Computed values

Zr2Ag2In3Sn (Fmmm) / r2SCAN / volume per atom: 20.8 Å³ per atom
Sc2TaB2 (C2/c) / PBEsol / volume per atom: 15.8 Å³ per atom
Al2Ga2NPAs2 (C2) / r2SCAN0 / volume per atom: 18.3 Å³ per atom
Lu4Te3O4 (C2/m) / r2SCAN / volume per atom: 19.7 Å³ per atom
Na2HOBr (P21/m) / r2SCAN / volume per atom: 16.6 Å³ per atom
In2Ga2BAs5 (I-4m2) / r2SCAN+D3(BJ) / volume per atom: 22.6 Å³ per atom
RbLaS2 (R-3m) / CHGNet 0.3.0+D3(BJ) (machine-learned potential) / volume per atom: 29.8 Å³ per atom; vs observed: volume = 30.54 Å³/atom (293 K, diffraction)
ordered Ba0.5Sr0.5Mg6Zn4 (P-6m2) / BEEF-vdW / volume per atom: 22.4 Å³ per atom
CaNb2IrPt (Fmm2) / r2SCAN / volume per atom: 21.0 Å³ per atom
Ru2BC3 (Fmm2) / PBEsol / volume per atom: 8.7 Å³ per atom
HfTaN (P4/nmm) / PBEsol / volume per atom: 13.8 Å³ per atom
Ag7AuGe2Sb (Cm) / r2SCAN / volume per atom: 18.2 Å³ per atom
Na2LiTeF (P4/mmm) / PBEsol / volume per atom: 18.7 Å³ per atom
Nb6ON5 (I4/mmm) / r2SCAN / volume per atom: 12.7 Å³ per atom
HfNb2Sn (P21/m) / PBEsol / volume per atom: 19.7 Å³ per atom
BaSb2Al2O7 (R32) / SevenNet-0 (machine-learned potential) / volume per atom: 17.8 Å³ per atom
Ba7CaPb16 (Pm) / PBEsol / volume per atom: 34.9 Å³ per atom
Ga2GeO (Fdd2) / SevenNet-l3i5 (machine-learned potential) (remark: doubtful: it relaxed to a cell whose proportions differ from the given one's by over 8%) / volume per atom: 17.6 Å³ per atom
MoRu3 (P63/mmc) / SevenNet-l3i5 (machine-learned potential) / volume per atom: 14.4 Å³ per atom
CoCu2In3 (C2/m) / vdW-DF2 / volume per atom: 18.7 Å³ per atom
Rb2VSe5 (C2) / MACE-MPA-0 (machine-learned potential) (remark: not the ground state) / volume per atom: 33.7 Å³ per atom
Hf2AgCu (P4mm) / MACE-MPA-0 (machine-learned potential) / volume per atom: 18.1 Å³ per atom
TiIrO4 (I41md) / PBEsol / volume per atom: 10.5 Å³ per atom
Sr2MgV2O8 (R-3m) / HSE06 / volume per atom: 13.5 Å³ per atom